compound  symmetry  case  method  result  measured
Pb7S2Se5  C2/m  I substituting for S, 1 in 6  r²SCAN  unit cell dimension a 7.516 Å; unit cell dimension b 4.381 Å; unit-cell parameter c 24.98 Å; mean dopant-site bond length (CN = 6) 3.328 Å; change in average atomic volume 2.118 %  -
TaPd₆Te  P4/mmm  Fe(Pd) defect (next to 8 Pd and 4 Ta), 1 of 24 replaced  r²SCAN  unit cell dimension a 3.963 Å; unit-cell parameter c 8.223 Å; mean dopant-site bond length (CN = 12) 2.727 Å; change in average atomic volume -0.074 %  -
CuAu₂Te₄  C2/m  Se(Te) defect (7-fold site), 1 of 16 replaced  PBEsol  unit cell dimension a 12.74 Å; unit cell dimension b 4.214 Å; unit-cell parameter c 7.410 Å; mean dopant-site bond length (CN = 7) 2.990 Å; change in average atomic volume -0.654 %  -
ordered Ba₀.₅Sr₀.₅AgZn  P3̄m1  -  r²SCAN  unit cell dimension a 4.636 Å; unit-cell parameter c 8.851 Å  -
TiTaCr₄  F4̄3m  -  r²SCAN  unit cell dimension a 6.857 Å  -
Co₂Al₅  P6₃/mmc  Re(Co) defect (12-fold site), 1 of 8 replaced  r²SCAN  unit cell dimension a 7.640 Å; unit-cell parameter c 7.624 Å; mean dopant-site bond length (CN = 12) 2.651 Å; change in average atomic volume 2.250 %  -
Pb5SSe2Te2  Imm2  -  r²SCAN  unit cell dimension a 4.434 Å; unit cell dimension b 6.314 Å; unit-cell parameter c 22.21 Å; mass per unit volume 7.910 g/cm³; average distance from each atom to its closest neighbor 3.077 Å; smallest interatomic separation 2.996 Å  -
Cu₅ZnO₈  I4̄m2  -  PBEsol  unit cell dimension a 5.826 Å; unit-cell parameter c 8.230 Å  -
plutonium(III) oxysulfide  P3̄m1  -  PBEsol  unit cell dimension a 3.811 Å; unit-cell parameter c 6.542 Å; mass per unit volume 11.14 g/cm³; average distance from each atom to its closest neighbor 2.399 Å; smallest interatomic separation 2.289 Å  a = 3.93, c = 6.77 Å (Ce2O2S type), density = 9.95 g/cm³ (X-ray)
Sc₆SbSe₅  C2/m  Te(Se) defect (site 1 of 3), 1 of 20 replaced  r²SCAN  unit cell dimension a 6.814 Å; unit cell dimension b 11.77 Å; unit-cell parameter c 6.806 Å; mean dopant-site bond length (CN = 6) 2.912 Å; change in average atomic volume 1.059 %  -
SnGe₄C  I4̄m2  -  r²SCAN  unit cell dimension a 3.843 Å; unit-cell parameter c 16.75 Å  -
La₂Cu₃MnGe₄  C222  -  r²SCAN  unit cell dimension a 6.024 Å; unit cell dimension b 6.039 Å; unit-cell parameter c 10.22 Å  -
lead diselenide  Pa3̄  -  PBEsol  unit cell dimension a 7.144 Å; mass per unit volume 6.651 g/cm³; average distance from each atom to its closest neighbor 2.596 Å; smallest interatomic separation 2.371 Å  -
Cd₂OSe  I4̄2d  Cu(Cd) defect, 1 of 16 replaced  r²SCAN  unit cell dimension a 5.608 Å; unit-cell parameter c 10.74 Å; mean dopant-site bond length (CN = 2) 2.033 Å; change in average atomic volume -2.055 %  -
Mo₇CrN₈  P3m1  F(N) defect (site 4 of 4), F doping level: 4.17%  r²SCAN  unit cell dimension a 5.701 Å; unit-cell parameter c 5.624 Å; mean dopant-site bond length (CN = 6) 2.319 Å; change in average atomic volume 0.671 %  -
Hf₂SnSe₆  C2/m  -  r2SCAN+D3(BJ)  unit cell dimension a 14.05 Å; unit cell dimension b 3.771 Å; unit-cell parameter c 9.130 Å  -
La₃NbO₇  Cmcm  -  r²SCAN  unit cell dimension a 11.19 Å; unit cell dimension b 7.561 Å; unit-cell parameter c 7.785 Å  a = 11.176, b = 7.639, c = 7.761 Å (polycrystal, X-ray diffraction, on the paper's own axes)
Sc₆Zn₅Si  Cmmm  -  r²SCAN  unit cell dimension a 4.694 Å; unit cell dimension b 14.14 Å; unit-cell parameter c 6.627 Å; mass per unit volume 4.718 g/cm³; average distance from each atom to its closest neighbor 2.827 Å; average nearest-neighbor distance around Sc (CN = 8) 2.878 Å  -
TaCo₆Ga  P4/mmm  -  PBEsol  unit cell dimension a 3.598 Å; unit-cell parameter c 6.993 Å; mass per unit volume 11.08 g/cm³; average distance from each atom to its closest neighbor 2.487 Å; average nearest-neighbor distance around Ga (CN = 12) 2.494 Å  -
TaW₂SnS₈  Cm  -  r2SCAN+D3(BJ)  unit cell dimension a 12.38 Å; unit cell dimension b 3.295 Å; unit-cell parameter c 11.64 Å; mass per unit volume 6.546 g/cm³; average distance from each atom to its closest neighbor 2.440 Å; conventional unit cell angle β 99.17 degrees  -
Ni4Ag5  I4/mmm  -  r²SCAN  unit cell dimension a 8.203 Å; unit-cell parameter c 3.846 Å; mass per unit volume 9.936 g/cm³; average distance from each atom to its closest neighbor 2.521 Å; average nearest-neighbor distance around Ni (CN = 12) 2.678 Å  -
MoPd₆Al  P4/mmm  Pb(Mo) defect, 1 of 4 replaced  r²SCAN  unit cell dimension a 3.914 Å; unit-cell parameter c 7.810 Å; mean dopant-site bond length (CN = 12) 2.847 Å; change in average atomic volume 1.603 %  -
wolframite indium tantalate  P2/c  -  r²SCAN  unit cell dimension a 4.842 Å; unit cell dimension b 5.799 Å; unit-cell parameter c 5.168 Å  a = 4.829, b = 5.779, c = 5.159 Å (powder XRD, on the paper's own axes)
ordered AlP₀.₂As₀.₂Sb₀.₆  R3m  -  HSE06  unit cell dimension a 4.193 Å; unit-cell parameter c 51.51 Å; mass per unit volume 3.849 g/cm³; average distance from each atom to its closest neighbor 2.517 Å; smallest interatomic separation 2.375 Å  -
AgNCO  P2₁/m  Li(Ag) defect, 1 of 8 replaced  r2SCAN+D3(BJ)  unit cell dimension a 3.334 Å; change in average atomic volume -1.500 %  -
In7AlP4As4  Cmm2  -  r²SCAN  unit cell dimension a 8.404 Å; unit cell dimension b 8.419 Å; unit-cell parameter c 11.90 Å  -
SrTa₃O₆  R3m  -  r²SCAN  unit cell dimension a 12.13 Å; unit-cell parameter c 2.826 Å  -
GaPSe4  P-42c  -  r2SCAN+D3(BJ)  unit cell dimension a 6.100 Å; unit-cell parameter c 8.889 Å  -
BaSrAg2Te2F2  P4mm  H substituting for F, 1 in 8  r²SCAN  unit cell dimension a 4.444 Å; unit-cell parameter c 9.682 Å; mean dopant-site bond length (CN = 4) 2.621 Å; change in average atomic volume -0.119 %  -
LaHI₂  -  2D form  HSE06  unit cell dimension a 4.231 Å; distance between the outermost atomic planes 4.338 Å  -
MnFe  P6̄m2  Al(Fe) defect, 1 of 18 replaced  r²SCAN  unit cell dimension a 2.451 Å; unit-cell parameter c 3.928 Å; mean dopant-site bond length (CN = 12) 2.496 Å; change in average atomic volume 1.059 %  -
Zr4NbC2N3  R3m  Sn substituting for Zr (site 2 of 4), 6.25% Sn  r²SCAN  unit cell dimension a 3.263 Å; unit-cell parameter c 39.82 Å; mean dopant-site bond length (CN = 6) 2.345 Å; change in average atomic volume 0.410 %  -